First-principles data

At the HSE06@PBE level, zincblende Si0.5Ge0.5 (+1.6% biaxial strain in the (001) plane, other dimensions held) shows a calculated bandgap energy of 0.95 eV. Experiment gives Si0.5Ge0.5 (alloy, amorphous) an optical gap of 1.45 eV (film, hydrogenated a-Si,Ge:H, about 50 at.% Ge, glow discharge, Tauc plot).

According to DFT (PBE), V4Ni3P8 (space group P-4m2) has a lattice parameter a of 3.425 Å and a c of 16.39 Å.

At the DFT (PBEsol) level, Cd3S2Se (space group C2/m) (-2.4% biaxial strain in the (001) plane) shows a maximum distance from Se to its first-shell neighbors of 2.820 Å and a relative change in the (001) interplanar spacing of 2.320 %.

According to DFT (PBE), TiBiFe2O6 (space group R3) (remark: doubtful: the average over energy may be far from the value at the Fermi level itself, and can even change the other way) has a DOS near E_F (about ±0.2 eV) of 0.711 states/eV per atom and a spin polarization near the Fermi level of 22.14 %.

According to optB86b-vdW, MoSiC2 (space group P3m1) has a DOS near E_F (about ±0.4 eV) of 0.431 states/eV per atom.

According to DFT-LDA, HfNb2VC4 (space group R3m) (remark: doubtful: it includes the strain energy of another functional's geometry) has a formation enthalpy of -0.70 eV per atom.

According to PET-OMat-S (machine-learned potential), GaAl11 (space group Amm2) has a formation enthalpy of 0.02 eV per atom.

At the rigid-ion Morse (force field) level, BaSnO3 (space group Imma) (-0.8% uniaxial strain along [001]) shows an average volume per atom of 14.0 Å³ per atom. Experiment gives unstrained BaSnO3 (Pm-3m) a volume of 13.87 Å³/atom (diffraction).

At the DFT (PBEsol) level, a two-dimensional crystal of GaTe (+3% uniaxial strain in its plane, at right angles to a shortest lattice vector, other dimensions held) (remark: without LO-TO splitting) shows a highest Γ-point phonon frequency of 284 cm-1.

At the DFT-LDA level, PtS2 (space group P-3m1) (+2% biaxial strain in the (0001) plane) shows an average volume per atom of 16.7 Å³ per atom. Measurements on unstrained PtS2 (P-3m1) find a volume of 18.26 Å³/atom (diffraction).

At the GW (G0W0 from PBE) level, ScIn2GaN4 (space group Cm) (at 7.5 GPa) shows a calculated lowest direct band-gap energy E_dir of 1.963 eV.

At the PET-OMat-S (machine-learned potential) level, TaVN2 (space group Imm2) shows a shear modulus (VRH average) of 228.2 GPa, a Hill-averaged Young's modulus of 558.3 GPa, a VRH Poisson's ratio of 0.223, a v_L (polycrystal) of 7.646 km/s, an isotropic aggregate V_S of 4.566 km/s and a θ_D from elastic constants of 701.7 K.

At the DFT (PBEsol) level, Ba2SrTi3O9 (space group Cmmm) (+2% biaxial strain in the (001) plane) shows a maximum distance from Ba to its first-shell neighbors of 2.885 Å and a relative change in the (001) interplanar spacing of -1.245 %.

According to DFT (PBE), YNbO4 (space group P-4m2) (remark: doubtful) has an effective mass of electrons of 0.57 m_e.

At the optB86b-vdW level, AlPb (space group R-3m) shows a calculated bandgap energy of 0.00 eV.

At the PBE+D3(BJ) level, VMoS2Se2 (space group P3m1) (-0.75% biaxial strain in the (0001) plane) shows a relative change in the (0001) interplanar spacing of 0.325 %.

According to DFT (PBE), HfZr2Ni3Al3 (space group Amm2) (+1.5% biaxial strain in the (001) plane) has a lattice parameter a of 3.560 Å, a unit cell dimension b of 12.06 Å, a c of 6.797 Å, a D_calc of 7.034 g/cm^3, a mean nearest-neighbour distance of 2.581 Å and a distance from hafnium to the closest atom in its first coordination shell of 2.737 Å.

At the DFT (PBE) level, cubic perovskite SrCoO3 (space group Pm-3m) (-2% biaxial strain in the (001) plane) shows a DOS near E_F (about ±0.2 eV) of 0.630 states/eV per atom, a spin polarization near the Fermi level of -74.85 % and a maximum local spin moment of 1.884 μ_B. Experiment gives SrCoO3 (cubic perovskite, Pm-3m) an ordered moment of 2.5 μB (single crystal, for Co, high-pressure synthesis).

At the DFT-LDA level, Na4PbO3 (space group Cc) shows a calculated bandgap energy of 2.09 eV.

At the AM05 level, PdPtGeSi (space group Pmm2) (on the lattice of PdNiGeSi) shows a DOS near E_F (about ±0.2 eV) of 0.168 states/eV per atom and an average v_F of 8.396 10⁵ m/s.

According to GW (G0W0 from LDA), rock-salt NaBr (space group Fm-3m) has a calculated lowest direct band-gap energy E_dir of 6.545 eV. In the lab, NaBr (Fm-3m) shows a band gap of 7.5 eV (NaCl structure, approximate value).

At the PET-OMat-S (machine-learned potential) level, LaCrGe2 (space group Cmcm) shows a bulk modulus B of 77 GPa.

At the SevenNet-0 (machine-learned potential) level, InScO3 (space group R-3c) shows an average volume per atom of 12.8 Å³ per atom.

At the DFT (PBEsol) level, Ba2Fe2OS2F2 (space group I4/mmm) (-1.2% uniaxial strain along [001]) shows an average Poisson strain of 0.276 %.